Computed values

At the HSE06 level, CaNb₂O₄ (space group Pbcm) shows a calculated min. direct gap of 2.38 eV and a calculated band gap in the presence of spin-orbit coupling of 2.10 eV.

At the HSE06 level, CaTa2O4 (space group Pbcm) shows a calculated min. direct gap of 2.49 eV, a calculated band gap in the presence of spin-orbit coupling of 2.10 eV, a theoretical density of 8.87 g/cm^3 and a formation energy with respect to competing phases of 25 meV per atom.

At the HSE06 level, Cu₂BeGeS₄ (space group I-4) shows a calculated min. direct gap of 2.31 eV and a calculated band gap in the presence of spin-orbit coupling of 2.18 eV.

According to HSE06, MoSeS (space group P-3m1) has a calculated min. direct gap of 1.99 eV and a calculated band gap in the presence of spin-orbit coupling of 1.21 eV. Experimentally, MoSeS (P3m1) has a band gap of 1.96 eV (film, 1 layer, 13 K, scanning tunnelling spectroscopy).

At the HSE06 level, CaYSbSe₄ (space group P2/m) shows a calculated min. direct gap of 1.55 eV and a calculated band gap in the presence of spin-orbit coupling of 1.23 eV.

According to HSE06, ordered In₀.₅GaAl₀.₅O₃ (space group P2₁/m) has a calculated min. direct gap of 3.99 eV.

At the HSE06+D3 level, SbBr₃ (space group Pnma) shows a calculated min. direct gap of 3.92 eV, a calculated band gap in the presence of spin-orbit coupling of 3.68 eV, a theoretical density of 4.69 g/cm^3 and a formation energy with respect to competing phases of 8 meV per atom. Experiment gives SbBr3 (phase not stated) a density of 4.35 g/cm³ (298 K).

According to HSE06, MgHg2Te3 (space group Cc) has a calculated min. direct gap of 1.00 eV and a calculated band gap in the presence of spin-orbit coupling of 0.71 eV.

According to HSE06, Ba₁₁W₄O₂₃ (space group P1) has a calculated min. direct gap of 4.59 eV.

According to HSE06, RhPSe (space group P2₁3) has a calculated min. direct gap of 2.11 eV and a calculated band gap in the presence of spin-orbit coupling of 1.81 eV.

According to HSE06, NbON (space group I4₁md) has a calculated min. direct gap of 2.49 eV. Measurements on NbON (P21/c) find an optical gap of 2.1 eV (at an unstated temperature, on a film).

At the HSE06 level, Sc₆ReO₁₂ (space group R-3) shows a calculated min. direct gap of 1.77 eV and a calculated band gap in the presence of spin-orbit coupling of 1.68 eV.